Computed values

[PET-OMat-S (machine-learned potential)] Mg4S2SeTe [C2/m] (remark: without LO-TO splitting): highest zone-center phonon frequency = 324 cm⁻¹
[PET-OMAD-S (machine-learned potential)] magnesium cadmium selenide (MgCd2Se3) [Cmc21], -1% (001) biaxial strain (remark: without LO-TO splitting): highest zone-center phonon frequency = 279 cm⁻¹
[PBEsol] gamma′-TiCo3, -1.2% (111) biaxial strain (remark: doubtful: the cells may be in different spin or electronic states, so their differences needn't come from the stated change; without LO-TO splitting): highest zone-center phonon frequency = 298 cm⁻¹
[HSE06] beryllium telluride (BeTe) [F-43m], -2.25% [110] uniaxial strain, lateral dimensions fixed (remark: without LO-TO splitting): highest zone-center phonon frequency = 495 cm⁻¹ [measured: BeTe (F-43m): highest zone-centre phonon = 461 cm⁻¹ (film, Raman scattering)]
[r2SCAN] In6PAs4Sb [P3m1] (remark: without LO-TO splitting): highest zone-center phonon frequency = 310 cm⁻¹
[PET-OMat-S (machine-learned potential)] LuZr3Al8 intermetallic [P3m1] (remark: without LO-TO splitting): highest zone-center phonon frequency = 457 cm⁻¹
[r2SCAN] BaNi3Ag2 intermetallic [P6/mmm], at the lattice parameters of BaPt3Ag2 (remark: without LO-TO splitting): highest zone-center phonon frequency = 163 cm⁻¹
[PBEsol] rock-salt cadmium(II) oxide, -1.2% (001) biaxial strain (remark: without LO-TO splitting): highest zone-center phonon frequency = 291 cm⁻¹ [measured: unstrained CdO (rocksalt, Fm-3m): highest zone-centre phonon = 262 cm⁻¹ (infrared measurements)]
[optB88-vdW] scandium aluminum chloride (ScAlCl6) [C2] (remark: without LO-TO splitting): highest zone-center phonon frequency = 392 cm⁻¹
[PBEsol] Ti2PtCuAl4 [Amm2] (remark: without LO-TO splitting): highest zone-center phonon frequency = 416 cm⁻¹
[PBEsol] sodium hexasulfide (NaS3) [Imm2] (remark: without LO-TO splitting): highest zone-center phonon frequency = 548 cm⁻¹
[PBEsol] Al3PSb2 [I-4m2], +1% (110) biaxial strain (remark: without LO-TO splitting): highest zone-center phonon frequency = 377 cm⁻¹